Simulation summary

We ran HSE06 hybrid DFT on LaScC (#59) (remark: doubtful: it includes the strain energy of another functional's geometry) and found that its formation enthalpy is -0.40 eV atom⁻¹.

When Fr₂NaAlF₆ (#225) is calculated with r2SCAN meta-GGA, the computed bandgap energy is 7.17 eV.

When ordered GaAlTe₁.₅Se₁.₅ (#8) (lattice fixed to that of Ga₂Al₂Te₃S₃) is calculated with HSE06 hybrid DFT, the computed min. direct gap is 1.732 eV.

When ZrTi₂Ru (#123) is calculated with r2SCAN+rVV10, the formation enthalpy is -0.38 eV atom⁻¹.

We ran DFT-LDA on MgScPtRh (#216) and found that its volume is 15.3 Å³ per atom.

When NaMoGa₂F₆ (#225) is calculated with r2SCAN meta-GGA (remark: doubtful), the harmonic mean of the directional hole effective masses is 7.093 m₀.

We ran evGW@r2SCAN on CsSnH (#40) (+2.25% shear deformation between [010] and [100]) and found that its computed bandgap energy is 1.72 eV.

When CoBiS (#31) is calculated with r2SCAN+SOC, the volume is 18.3 Å³ per atom.

We ran HSE06 hybrid DFT on CaSnSeTe (#25) (lattice fixed to that of SrSnSeTe) and found that its computed min. direct gap is 0.987 eV.

When Na₂ThP₂ (#164) (ε_[0001] = +4.5%, uniaxial) is calculated with r2SCAN meta-GGA, the lowest ω_opt(Γ) (< 0 if imaginary) is 115.0 cm⁻¹, the mean electronic dielectric constant ε∞ is 8.079 and the mean long-wavelength refractive index is 2.842.

When LuTi₂Ga₄ (#139) (ε_[001] = +2.4%, uniaxial) is calculated with PET-OMAD-S (machine-learned potential), the ΔE vs. the undeformed cell is 2.738 meV atom⁻¹ and the σ (uniaxial, tension positive) is 2.248 GPa.

When ZnGa2S4 (I-42m) is calculated with r2SCAN meta-GGA, the volume is 20.8 Å³ per atom.

When ordered Mg₀.₅Hg₀.₅F₂ (#123) is calculated with DFT-LDA, the volume is 11.6 Å³ per atom.

When YSH (#187) is calculated with r2SCAN meta-GGA, the calculated density is 4.449 g/cc, the average nearest-neighbor distance is 2.395 Å, the lattice parameter a is 3.745 Å, the unit-cell parameter c is 3.749 Å and the average of the 3 shortest interatomic distances from the Y site is 2.162 Å.

Experimentally, CdS (P63mc) has a thermal conductivity of 20 W/(m K) (283 K, handbook value). Experimentally, CdS (greenockite, P63mc) has a thermal conductivity of 14 W/(m K) (in the basal plane). We ran GGA-PBEsol on cadmium sulfide (#160) and found that its lowest ω_opt(Γ) (< 0 if imaginary) is 29.65 cm⁻¹, its average lattice thermal conductivity at 300 K is 11.88 W/m-K, its basal-plane (⊥ c) lattice thermal conductivity at T = 300 K is 12.15 W/m-K and its isotopically pure lattice thermal conductivity κ_pure at 300 K, averaged over x, y and z is 12.41 W/m-K.

We ran r2SCAN+D3(BJ) on ordered In₀.₂₅Ga₀.₇₅Se₀.₈₇₅S₀.₁₂₅ (#156) ((0001) biaxial strain, ε = +1%) and found that its lowest ω_opt(Γ) (< 0 if imaginary) is 11.69 cm⁻¹.

When HfFeIrIn (#216) ((110) biaxial strain, ε = +2.4%) is calculated with r2SCAN+rVV10, the computed bandgap energy is 0.00 eV.

When ordered Ga₀.₈₇₅Al₀.₁₂₅ (#225) is calculated with DFT-LDA, the volume is 16.9 Å³ per atom.

We ran GGA-PBEsol on TiTaNbRh (F-43m) and found that its density of states N(E) averaged over approximately EF ± 0.2 eV is 0.889 states/eV per atom, its Voigt–Reuss–Hill shear modulus is 80.15 GPa, its E_Hill is 212.7 GPa, its elastic modulus C11 is 345.8 GPa, its elastic modulus C12 is 133.8 GPa and its elastic modulus C44 is 66.39 GPa.

When CdAlF₆ (#148) is calculated with vdW-DF2 (remark: doubtful: it includes the strain energy of another functional's geometry), the formation enthalpy is -2.75 eV atom⁻¹.

We ran GGA-PBEsol on VGe (#198) and found that its bulk resistivity at room temperature is 27.2 uOhm cm.

When Li₃Cl₂At (#44) is calculated with HSE06 hybrid DFT, the computed bandgap energy is 4.22 eV.

When Ti₃Cu (#71) is calculated with HSE06 hybrid DFT (remark: doubtful: it relaxed to a cell whose proportions differ from the given one's by over 8%; without LO-TO splitting), the ω_max(Γ) is 299 cm⁻¹.

When ZnAl3 (C2/m) is calculated with HSE06 hybrid DFT, the K0 is 80 GPa.